Within vdW-DF-cx, Rb2KAu3Bi2 (space group R-3m) (at 1 GPa) is found to have a mean atomic volume of 31 A^3/atom. Ge2LaPdZn (space group I-4m2) (biaxially strained by -1% in the (110) plane) was studied in DFT-HSE06 (remark: without LO-TO splitting), where its highest optical phonon frequency at Γ equals 241 cm-1. Within DFT-PBEsol, AlAsGa2P2 (space group I-4m2) is found to have a polycrystalline transverse sound velocity of 3.437 km s⁻¹ and a ΘD (elastic) of 411.8 K. Within DFT-PBEsol, AlRh5 (space group P4/mmm) is found to have an ab-plane electron-phonon resistivity at 300 K of 10.51 μΩ cm, a phonon-limited electrical resistivity ρc at 300 K of 19.09 μΩ cm, an electron-phonon coupling constant λ of 0.392 and an electron MFP at 300 K of 5.438 nm. Within PBEsol+D3, Ga4AsBi3 (space group P-43m) (remark: doubtful: it includes the strain energy of another functional's geometry) is found to have an enthalpy of formation of 0.0 eV atom⁻¹. Within DFT-r2SCAN, Ga6La2PtRh (space group Amm2) is found to have a longitudinal wave velocity of the polycrystalline aggregate of 4.138 km s⁻¹, a polycrystalline transverse sound velocity of 2.066 km s⁻¹ and a ΘD (elastic) of 254.5 K. Au5F8In (space group I-4) (at the lattice parameters of Ag5InF8) was studied in DFT-r2SCAN, where its N(E) within ~0.4 eV of EF equals 0.390 states/eV per atom. Within DFT-r2SCAN, ScZrAl4 (space group F-43m) (on the lattice of ScZrGa4) is found to have a mean nearest-neighbor separation of 2.776 angstrom and an average of the 6 shortest interatomic distances from the Al site of 2.626 angstrom. Within DFT-PBEsol, Ag3Te2 (space group P4mm) is found to have a ρλ perpendicular to the c-axis of 20.64 10⁻¹⁶ Ω m², a ρλ along the c-axis of 26.40 10⁻¹⁶ Ω m², a Voigt-Reuss-Hill Poisson ratio ν_VRH of 0.394, a longitudinal wave velocity of the polycrystalline aggregate of 2.986 km s⁻¹, a polycrystalline transverse sound velocity of 1.249 km s⁻¹ and a ΘD (elastic) of 146.4 K. ordered Al0.25In0.75OF (space group P3m1) was studied in DFT-PBEsol, where its mean atomic volume equals 14 A^3/atom. Within DFT-r2SCAN, In3Ni3Rh3Sc2Y (space group Imm2) is found to have a N(E) within ~0.4 eV of EF of 0.625 states/eV per atom, a max. Γ phonon freq. (computed cell) of 243.6 cm-1 and a ΔH_mix relative to ScRhNiIn (F-43m) and YRhNiIn (F-43m) of 4.343 meV per atom. CNNbTi (space group P-3m1) was studied in PET-MAD-S 1.6 (machine-learned potential), where its mean atomic volume equals 11 A^3/atom. MgCdZn2Se3S (space group Cm) was studied in DFT-HSE06, where its mass density equals 4.558 g/cm^3, its mean nearest-neighbor separation equals 2.449 angstrom, its unit cell dimension a equals 8.196 angstrom, its b-axis length equals 8.158 angstrom, its c-axis length equals 7.136 angstrom and its β (conventional cell) equals 125.0 degrees. Within DFT-r2SCAN, Sr6SiGeO2 (space group Imm2) (at 1 GPa) is found to have a lowest zone-center optical phonon frequency (negative if imaginary) of 10.62 cm-1. Within DFT-PBEsol, Ba2Ca2As2O (space group I4/mmm) is found to have a lowest zone-center optical phonon frequency (negative if imaginary) of 67.34 cm-1. AgNbTa (space group P4/nmm) was studied in r2SCAN+SOC, where its mean atomic volume equals 18 A^3/atom. Within PET-OMat-S (machine-learned potential), La2Ir2Ni (space group Immm) is found to have a bulk modulus B of 108 GPa. AgAuIn4Sc6 (space group I4/mmm) was studied in DFT-PBEsol (remark: without LO-TO splitting), where its highest optical phonon frequency at Γ equals 245 cm-1. Within DFT-PBEsol, Ba2O6SnTa (space group P4/mmm) (uniaxially strained by +0.75% along [110]) (remark: without LO-TO splitting) is found to have a highest optical phonon frequency at Γ of 658 cm-1. MoO6RbTe (space group P312) (uniaxially strained by -1% along [0001]) was studied in DFT-PBEsol, where its N(E) within ~0.2 eV of EF equals 0.192 states/eV per atom, its E(ε) − E(0) equals 0.167 meV per atom and its σ (uniaxial, tension positive) equals -0.331 GPa. Within r2SCAN+D3(BJ), F3PS (space group Pmn21) (remark: doubtful: two programs disagree under rVV10) is found to have a mean atomic volume of 18 A^3/atom. Within DFT (LDA), anti-CdI2-type Ti2O (space group P-3m1) (-2% uniaxial strain along [1-100]) (remark: without LO-TO splitting) is found to have a highest optical phonon frequency at Γ of 538 cm-1. Within DFT-r2SCAN, Ni10SnSb (space group C2/m) is found to have a mean atomic volume of 12 A^3/atom. Within DFT-r2SCAN, PtTi4 (space group R-3m) is found to have a N(E) within ~0.2 eV of EF of 1.237 states/eV per atom. Within rVV10, As4Se3 (space group R-3m) (at 4.5 gigapascals) is found to have a lowest zone-center optical phonon frequency (negative if imaginary) of 44.59 cm-1. Within DFT (LDA), AgNiSc2 (space group Fm-3m) is found to have an enthalpy of formation of -0.4 eV atom⁻¹. Ge2P4RuSn2 (space group P1) was studied in DFT-PBEsol (remark: doubtful), where its average ε∞ equals 19.97 and its static refractive index n(0) averaged over directions equals 4.469. chalcopyrite As2GeZn (space group I-42d) (uniaxially strained by -3% along [100]) was studied in DFT (LDA), where its mean atomic volume equals 22 A^3/atom. In experiments on unstrained As2GeZn (I-42d), the volume is 22.40 Å³/atom (diffraction). Within BEEF-vdW, CuMgRhSn (space group F-43m) is found to have a mean atomic volume of 16 A^3/atom. Hf2Nb2Zn (space group I4/mmm) was studied in PET-OMat-S (machine-learned potential) (remark: without LO-TO splitting), where its highest optical phonon frequency at Γ equals 217 cm-1. AlSnTe3 (space group P-31m) was studied in DD-r2SCANH+SOC, where its computed bandgap equals 1.1 eV. Within DFT-HSE06, C2GeHf4P (space group P-6m2) is found to have a N(E) within ~0.2 eV of EF of 0.249 states/eV per atom.